First-principles data

Calculations on Ba2ZrTiO6 (space group P4/mmm) (+4.5% uniaxial strain along [001]) with rigid-ion Morse (force field) (remark: doubtful) yield an elastic strain energy of 18.51 meV atom⁻¹ and a σ_uniaxial (tensile > 0) of 8.909 GPa.

Calculations on Pb2ZrTiO6 (space group Pmm2) (+0.5% biaxial strain in the (001) plane) with DFT (PBEsol) (remark: without LO-TO splitting) yield a top zone-centre optical mode of 707 cm⁻¹.

Calculations on a 2D sheet of ScBiSb2Se2Te4 (+3% uniaxial strain along the shortest lattice vector) with DFT (PBE) yield a length of lattice vector a of 4.315 angstrom, a unit-cell edge length b of 7.352 angstrom, an average nearest-neighbor distance of 2.858 angstrom, a thickness d from the bottommost to the topmost atom of 7.054 angstrom, a smallest first-neighbour distance of selenium of 2.703 angstrom and a distance from selenium to the furthest atom in its first coordination sphere of 3.366 angstrom.

With MACE-MPA-0+D3(BJ) (machine-learned potential), we obtain for ScSb3STe5 (space group R3m) an atomic volume of 29.2 Å³/atom.

With HSE06@PBE, we obtain for Li2NbSbO6 (space group R-3) a calculated E_gap of 4.44 eV.

Calculations on Cr2Zr2C3Si (space group P3m1) (using the Cr2Nb2C3Si cell parameters) with DFT-LDA yield a DOS within ~0.4 eV of EF of 0.632 states/eV per atom, a spin polarisation in the vicinity of the Fermi level of 4.93 % and a largest single-site spin moment (m_max) of 0.244 Bohr magnetons.

Calculations on Sc2In (space group P6_3/mmc) with DFT (PBEsol) yield a DOS within ~0.2 eV of EF of 1.435 states/eV per atom.

With AM05, we obtain for BaSr2Nb3O9 (space group P-3m1) a wavenumber of the lowest-lying optical phonon at the Brillouin zone centre (negative if imaginary) of 92.70 cm⁻¹.

With DFT (PBEsol), we obtain for In2Ga2As3Sb (space group Cm) (-1.5% isotropic strain within the (001) plane) an elastic strain energy of 3.841 meV atom⁻¹ and an average in-plane stress (σxx + σyy)/2 (tensile > 0) of -1.505 GPa.

With PBEsol+D3, we obtain for NaCuH2O2 (space group C2) a hole eff. mass (directional harmonic avg.) of 2.678 m_0.

With SevenNet-0 (machine-learned potential), we obtain for ScInSiGeO7 (space group P1) (+2.4% biaxial strain in the (001) plane) an elastic strain energy of 8.417 meV atom⁻¹ and an average in-plane stress (σxx + σyy)/2 (tensile > 0) of 4.332 GPa.

With mBJ, we obtain for GaAlO3 (space group R3m) a calculated min. direct gap of 5.225 eV. In the lab, GaAlO3 (alloy, R-3c) shows a band gap of 6.45 eV (film, XPS energy-loss onset).

With r2SCAN meta-GGA, we obtain for WGeSi (space group I4mm) (at 6 GPa) an atomic volume of 13.8 Å³/atom.

Calculations on WMoSe4 (space group P-6m2) (-2.25% axial strain in the [0001] direction) with PBE0@PBE yield a calculated min. direct gap of 2.601 eV. Experiment gives unstrained WMoSe4 (alloy, P63/mmc) a smallest direct gap of 1.6 eV (80 K, reflectance).

With r2SCAN meta-GGA, we obtain for ZnSbS (space group Pnma) a density of 4.658 g/cm³, an average nearest-neighbor distance of 2.440 angstrom, a length of lattice vector a of 13.40 angstrom, a unit-cell edge length b of 3.928 angstrom, a length of lattice vector c of 5.939 angstrom and a ⟨dNN⟩ (Sb site, 4-fold coordination) of 2.859 angstrom.

With r2SCAN meta-GGA, we obtain for RuB4 (space group Pnnm) (at 8 GPa) a DOS within ~0.2 eV of EF of 0.225 states/eV per atom.

Calculations on PtNi3SiGe3 (space group Pm) (-2.4% isotropic strain within the (001) plane) with DFT (PBE) yield a DOS within ~0.2 eV of EF of 0.347 states/eV per atom.

With DFT (PBEsol), we obtain for HfZrN2 (space group P4/mmm) (remark: without LO-TO splitting) a top zone-centre optical mode of 526 cm⁻¹.

With GFN1-xTB (tight binding), we obtain for SiGe (space group R-3m) (remark: without LO-TO splitting) a top zone-centre optical mode of 436 cm⁻¹. As measured, Si0.5Ge0.5 (diamond-type random alloy, Fd-3m) has a highest zone-centre phonon of 490 cm⁻¹ (film, 300 K, Raman scattering).

With r2SCAN meta-GGA, we obtain for Pd3As (space group I-4) a length of lattice vector a of 10.07 angstrom, a length of lattice vector c of 4.843 angstrom, a density of 10.65 g/cm³, an average nearest-neighbor distance of 2.496 angstrom, a smallest first-neighbour distance of arsenic of 2.472 angstrom and a distance from arsenic to the furthest atom in its first coordination sphere of 2.691 angstrom. Experiment gives it a = 9.951, c = 4.817 Å (Ni3P type) and a density of 10.88 g/cm³ (Fe3P type).

Calculations on CrMoN2 (space group Pmm2) with RPBE yield a formation energy of -0.39 eV atom⁻¹.

With DFT (PBE), we obtain for ZrWMo2N4 (space group P-3m1) (-1.5% isotropic strain within the (11-20) plane) a relative change in the (11-20) interplanar spacing of 1.166 %.

Calculations on HgZn2Sn3P6 (space group P-4m2) with WC (remark: doubtful: it includes the strain energy of another functional's geometry) yield a formation energy of -0.11 eV atom⁻¹.

With rSCAN, we obtain for MnFeNi2 (space group Pmmm) a DOS within ~0.2 eV of EF of 0.553 states/eV per atom, an avg. Fermi velocity vF of 4.676 10⁵ m/s, a spin polarisation in the vicinity of the Fermi level of -50.04 % and a largest single-site spin moment (m_max) of 3.764 Bohr magnetons.